Calculated properties

Within DFT (PBEsol), Zn2HfSnO6 (space group P2_1/c, monoclinic) (ε_biax = +1.5% in the (010) plane) is found to have a V/N of 11 Å³ per atom.
rutile ZnF2 (space group P42/mnm) was studied in PBE+D3, where its V/N equals 12 Å³ per atom. When it is measured, the volume is 11.56 Å³/atom (293 K, diffraction).
Within PET-OMat-S (machine-learned potential), Zn3P2O8 (space group C2/c, monoclinic) (+0.8% strain applied along the [010] axis) is found to have a V/N of 14 Å³ per atom. Experimentally, unstrained Zn3P2O8 (C2/c) has a volume of 12.80 Å³/atom (diffraction).
Sr2RuHfO6 (space group I4/m, tetragonal) was studied in DFT (LDA), where its V/N equals 12 Å³ per atom.
cobalt (space group Fd-3m, cubic) was studied in MACE-MPA-0 (machine-learned potential), where its V/N equals 12 Å³ per atom. In experiments on Co (Fm-3m), the volume is 11.13 Å³/atom (291 K, diffraction).
Within PET-OMAD-S (machine-learned potential), Pd2PtCo3O6 (space group C2/m, monoclinic) (under 5 GPa pressure) is found to have a V/N of 10 Å³ per atom.
Within DFT (r2SCAN), YSc2N3 (space group Immm, orthorhombic) (under 6 GPa pressure) is found to have a V/N of 12 Å³ per atom.
Within DFT (PBEsol), TiNbCN (space group Cm, monoclinic) (ε_biax = -0.75% in the (001) plane) is found to have a V/N of 10 Å³ per atom.
LuAlZrO5 (space group Amm2, orthorhombic) (under 6 GPa pressure) was studied in DFT (PBEsol), where its V/N equals 13 Å³ per atom.
Within PET-OMat-S (machine-learned potential), Sr2H3I (space group P-3m1) is found to have a V/N of 20 Å³ per atom.
Fe3NiB4 (space group Imm2, orthorhombic) was studied in DFT (PBEsol), where its V/N equals 8 Å³ per atom.
bismuth phosphide (space group R3m, rhombohedral) was studied in DFT (LDA), where its V/N equals 24 Å³ per atom.
Hf2ZrCN2 (space group Imm2, orthorhombic) (ε_biax = +1% in the (001) plane) was studied in PET-OMAD-S (machine-learned potential), where its V/N equals 12 Å³ per atom.
Within PET-OMat-S (machine-learned potential), Ta5V2C6Si (space group R3m, rhombohedral) (ε_biax = +3% in the (0001) plane) is found to have a V/N of 12 Å³ per atom.
GeSc2Se2Te2 (space group Imm2, orthorhombic) (-0.5% strain applied along the [010] axis) was studied in PET-OMAD-S (machine-learned potential), where its V/N equals 25 Å³ per atom.
MnFeCo6 (space group P4/mmm, tetragonal) was studied in MEAM (force field), where its V/N equals 11 Å³ per atom.
Within DFT (PBEsol), YScGa2N4 (space group I-4) is found to have a V/N of 13 Å³ per atom.
Within SevenNet-l3i5 (machine-learned potential), Pb2AsNbO6 (space group Pmm2) is found to have a V/N of 16 Å³ per atom.
AlB3N4 (space group Imm2, orthorhombic) (under 4 GPa pressure) was studied in GFN1-xTB (tight binding), where its V/N equals 10 Å³ per atom.
Within PET-OMAD-S (machine-learned potential), PbGeO3 (space group Cm) is found to have a V/N of 15 Å³ per atom. In the lab, PbGeO3 (R-3) shows a volume of 17.08 Å³/atom (293 K, diffraction).
Within MACE-MPA-0 (machine-learned potential), L12 ScPd3 (space group Pm-3m) is found to have a V/N of 16 Å³ per atom. When it is measured, the volume is 15.50 Å³/atom (diffraction).
hafnium oxide (space group Pca2_1, orthorhombic) (ε_biax = -1.5% in the (001) plane) was studied in DFT (PBEsol), where its V/N equals 11 Å³ per atom. In experiments on unstrained HfO2 (P21/c), the volume is 11.53 Å³/atom (diffraction).
Within DFT (PBEsol), ordered W0.75Mo0.25C (space group Imm2, orthorhombic) (-0.75% strain applied along the [100] axis) is found to have a V/N of 10 Å³ per atom.
Pb2BiTaO6 (space group P4/mmm, tetragonal) was studied in DFT (r2SCAN), where its V/N equals 15 Å³ per atom.
Within DFT (PBEsol), Cs2CuF6 (space group Fm-3m, cubic) (ε_biax = -4.5% in the (001) plane) is found to have a V/N of 19 Å³ per atom. In the lab, unstrained Cs2CuF6 (Fm-3m) shows a volume of 19.41 Å³/atom (diffraction).
Within PET-MAD-S 1.6 (machine-learned potential), ordered AgCl0.5I0.5 (space group P3m1, trigonal) is found to have a V/N of 31 Å³ per atom.
Within PET-OMat-S (machine-learned potential), PbCdGeS4 (space group I-4, tetragonal) (ε_biax = -1.2% in the (001) plane) is found to have a V/N of 30 Å³ per atom.
LiRhPtBi (space group F-43m, cubic) (under 9 GPa pressure) was studied in PET-OMat-S (machine-learned potential), where its V/N equals 16 Å³ per atom.
Within DFT (PBE), MgTiO3 (space group I4/mcm) (at 4 GPa) is found to have a V/N of 10 Å³ per atom. Experimentally, MgTiO3 (R-3) at ambient pressure has a volume of 10.25 Å³/atom (diffraction).
Within SevenNet-0 (machine-learned potential), Sr2ZnN2 (space group I4/mmm, tetragonal) is found to have a V/N of 19 Å³ per atom. In experiments on it, the volume is 19.24 Å³/atom (diffraction).
Ag3SBr (space group R3) was studied in vdW-DF-cx, where its V/N equals 22 Å³ per atom.
Within DFT (PBE), tetragonal molybdenum digermanide is found to have a V/N of 15 Å³ per atom. In experiments on MoGe2 (Pnma), the volume is 15.65 Å³/atom (diffraction).